When Y₅O [R3̄m] is calculated with r²SCAN, the density of states N(E) averaged over approximately EF ± 0.2 eV is 0.892 states/eV per atom, the GH is 25.01 GPa, the isotropic Young's modulus in the Voigt–Reuss–Hill (VRH) scheme is 64.80 GPa, the elastic stiffness coefficient c11 is 107.0 GPa, the elastic stiffness coefficient c12 is 33.53 GPa and the elastic stiffness coefficient c13 is 19.94 GPa.

When Ti6CSb [R-3] is calculated with r²SCAN+SOC, the computed E_gap is 0.0 eV.

When HfSe3 [P21/m] is calculated with HSE03, the computed E_gap is 0.8 eV. In the lab, it shows a band gap of 1.02 eV.

When MgMnSe2 [P4/mmm] (at 5 GPa) is calculated with r²SCAN (remark: not the ground state), the net spin moment is 1.2 μ_B/atom.